Crystal	Space group	experiment	Functional	Result
ordered Sc0.5Ga0.5N	R-3m, no. 166	-	PBEsol	a-axis lattice constant 3.105 Å; cell length c 14.75 Å
rutile molybdenum(IV) oxide	P42/mnm, no. 136	a = 4.847, c = 2.814 Å (diffraction); MoO2 (distorted rutile, P21/c): density = 6.47 g/cm³	PBEsol	a-axis lattice constant 4.620 Å; cell length c 3.163 Å; density 6.295 g/cm^3; average nearest-neighbor distance 1.992 Å; smallest interatomic separation 1.992 Å